MgHfF6 (Fm-3m): calculated and measured properties

Lattice constant a. Calculations give 7.952 Å with r2SCAN and 7.942 Å with HSE06. Measurements give 7.916 Å (single crystal, 301 K, single-crystal X-ray diffraction).